Computed values

According to DFT-r2SCAN, tetragonal FeCo<sub>2</sub>Ni (space group P4/mmm) (remark: doubtful) has a Fermi velocity averaged over the Fermi surface of 3.850 10⁵ m/s. According to DFT-HSE06, hexagonal PbZnSe<sub>2</sub> (space group P-6m2) has a computed E<sub>gap</sub> of 0.69 eV. According to DFT (LDA), cubic Be<sub>2</sub>Si (space group Fm-3m) ((001) in-plane biaxial strain of +1%) has an average volume per atom of 11.8 Å3/atom. At the WC level, tetragonal LiInSnSb<sub>2</sub> (space group P-4m2) shows a near-Fermi-level density of states (DOS, window half-width ≈ 0.2 eV) of 0.526 states/eV per atom. At the AM05 level, hexagonal TiGe (space group P6<sub>3</sub>/mmc) shows a computed E<sub>gap</sub> of 0.00 eV. Experiment gives FeNiSi (Pnma) a = 5.007 Å (powder, Guinier X-ray diffraction, on the paper's own axes). At the DFT-PBE level, orthorhombic FeNiSi (space group Pnma) shows a cell parameter a of 5.489 Å, a lattice parameter b of 3.619 Å and a c-axis lattice parameter of 6.850 Å. Measurements on In3AlP4 (alloy, P63mc) find a band gap of 2.05 eV (nanostructure, 300 K, cathodoluminescence). At the DFT-PBEsol level, orthorhombic In<sub>3</sub>AlP<sub>4</sub> (space group Amm2) shows a computed minimum direct energy gap of 0.843 eV. According to DFT-PBEsol, orthorhombic CaPbZr<sub>2</sub>O<sub>6</sub> (space group Pmm2) (at a pressure of 2.5 GPa) (remark: doubtful) has a directionally averaged hole effective mass (harmonic mean) of 2.342 mₑ. According to DFT-PBEsol, rhombohedral Al<sub>3</sub>GaO<sub>6</sub> (space group R-3) ((0001) in-plane biaxial strain of +1%) has a directionally averaged hole effective mass (harmonic mean) of 1.786 mₑ, an energy difference ΔE with respect to the unstrained lattice of 2.694 meV/atom and an avg. in-plane stress (+ = tension) of 5.187 GPa. According to DFT-PBE, GeSi5N8 (space group I-4) (remark: without LO-TO splitting) has a highest Γ-point phonon frequency of 920 1/cm. According to DFT-PBE, tetragonal InYAl<sub>2</sub>N<sub>4</sub> (space group P-42m) has a bulk modulus B of 146 GPa. According to DFT-PBEsol, trigonal AgSbOS (space group P3m1) has a computed E<sub>gap</sub> of 0.00 eV. At the DFT-PBEsol level, monoclinic sodium chromite (space group C2/m) shows a mean Cr-site bond distance (CN = 6) of 2.003 Å. At the DFT-PBE level, rhombohedral BaPtZnGa (space group R3m) shows an average volume per atom of 25.0 Å3/atom. At the revTPSS level, hexagonal Ti<sub>3</sub>Co<sub>3</sub>GeSi<sub>2</sub> (space group P-62m) ((0001) in-plane biaxial strain of +1.6%) shows a computed E<sub>gap</sub> of 0.00 eV. According to DFT-PBEsol, hexagonal MnIn<sub>2</sub>TiO<sub>6</sub> (space group P-6m2) has a net spin moment of 0.36 μB per atom.